DFT results

Within DFT (r2SCAN), LaTa2Ir2 (space group Fmmm, No. 69) is found to have a mean atomic volume of 21.3 A^3/atom.

Within hybrid DFT (HSE06), YCu4Zn2 (space group I4/mmm, No. 139) (biaxially strained by +1.5% in the (001) plane) is found to have a mean atomic volume of 15.4 A^3/atom.

HfNbSnC (space group P-3m1, No. 164) was studied in rVV10, where its mean atomic volume equals 17.1 A^3/atom.

Ca4ZnCuO6 (space group C2/m, No. 12) was studied in DFT (r2SCAN), where its mean atomic volume equals 12.6 A^3/atom.

Within hybrid DFT (HSE06), SrGaAlS4 (space group P4/nbm, No. 125) is found to have a mean atomic volume of 23.9 A^3/atom.

Sr2NbO4 (space group I4/mmm, No. 139) (under 5 GPa pressure) was studied in TM, where its mean atomic volume equals 14.2 A^3/atom.

Within hybrid DFT (HSE06), Fr2ZnF5 (space group P4/mmm, No. 123) (+2% uniaxial deformation along [110]) is found to have a mean atomic volume of 23.4 A^3/atom.

Within hybrid DFT (HSE06), PtCu3 (space group C2/m, No. 12) is found to have a mean atomic volume of 12.9 A^3/atom.

Hf2TaNbN4 (space group P3m1) was studied in r²SCAN+rVV10, where its mean atomic volume equals 11.1 A^3/atom.

Within GFN1-xTB (tight binding), Al6P5As (space group C222, No. 21) (under 1 GPa pressure) is found to have a mean atomic volume of 21.2 A^3/atom.

Within rSCAN, Ba2ScRuO6 (space group Fm-3m, No. 225) (remark: not the ground state) is found to have a mean atomic volume of 13.5 A^3/atom.

GeAs2Te4 (space group R-3m, No. 166) (biaxially strained by +1.2% in the (0001) plane) was studied in r²SCAN+rVV10+SOC, where its mean atomic volume equals 28.1 A^3/atom.

ordered Sn0.5Ge0.25Si0.25 (space group P3m1, No. 156) was studied in PET-OMat-S (machine-learned potential), where its mean atomic volume equals 29.0 A^3/atom.

In experiments on Ca2P2O7 (P41), the volume is 12.27 Å³/atom (diffraction). Within DFT (r2SCAN), calcium pyrophosphate (space group C2/m, No. 12) is found to have a mean atomic volume of 13.0 A^3/atom.

Within EAM (force field), Pt5Au (space group P4/mmm, No. 123) (under 5 GPa pressure) is found to have a mean atomic volume of 15.7 A^3/atom.

Within hybrid DFT (HSE06), CaCu2SeS (space group C2/m) is found to have a mean atomic volume of 18.7 A^3/atom.

Zn3GaAlSe6 (space group R3m) was studied in rev-vdW-DF2, where its mean atomic volume equals 23.1 A^3/atom.

In the lab, RbNbO3 (P-1) shows a volume of 17.27 Å³/atom (diffraction). Within hybrid DFT (HSE06), rubidium niobate (space group R3m, No. 160) is found to have a mean atomic volume of 13.7 A^3/atom.

LuCuGe (space group P63/mmc) was studied in HSE12s+SOC, where its mean atomic volume equals 18.4 A^3/atom.

Within DFT (PBEsol), Mg3SnS4 (space group P4/mmm, No. 123) is found to have a mean atomic volume of 19.3 A^3/atom.

Within PET-OMat-S (machine-learned potential), PtAlGe (space group F-43m, No. 216) is found to have a mean atomic volume of 17.9 A^3/atom.

Within DFT-LDA, Zn2Ni3In (space group R-3m) is found to have a mean atomic volume of 13.5 A^3/atom.

Within PET-MAD-S 1.6+D3(BJ) (machine-learned potential), Rb4AlGa3Si2Ge2 (space group Imm2) (+0.8% uniaxial strain along [001]) is found to have a mean atomic volume of 29.2 A^3/atom.

Within DFT (PBEsol), Ti6SeO5 (space group P-62m) is found to have a mean atomic volume of 10.6 A^3/atom.

Within DFT (r2SCAN), PbAg2S2 (space group P-3m1) is found to have a mean atomic volume of 22.3 A^3/atom.

Within DFT (PBEsol), TaNiAl (space group Imma, No. 74) is found to have a mean atomic volume of 13.7 A^3/atom.

ordered W0.25Mo0.75Se2 (space group P-6m2, No. 187) (-1.5% uniaxial deformation along [11-20]) was studied in r²SCAN+D3(BJ), where its mean atomic volume equals 20.3 A^3/atom.

Within DFT (PBEsol), Mg3Hf2TiZr3Pd3 (space group Cmm2, No. 35) (remark: doubtful: it relaxed to a cell whose proportions differ from the given one's by over 8%) is found to have a mean atomic volume of 19.0 A^3/atom.

Within hybrid DFT (HSE06), ScZr2ZnN (space group P4/mmm, No. 123) is found to have a mean atomic volume of 17.1 A^3/atom.

Within BEEF-vdW, ordered Mg0.2Cd0.2Zn0.6Te (space group R3m, No. 160) is found to have a mean atomic volume of 32.6 A^3/atom.

Within rVV10, Hf2Sn3S4Se6 (space group P3m1, No. 156) is found to have a mean atomic volume of 25.3 A^3/atom.

In the lab, Sb2SeTe2 (R-3m) shows a volume of 30.32 Å³/atom (302 K, diffraction). Sb2SeTe2 (space group C2/m, No. 12) was studied in PET-OMAD-S+D3(BJ) (machine-learned potential), where its mean atomic volume equals 28.0 A^3/atom.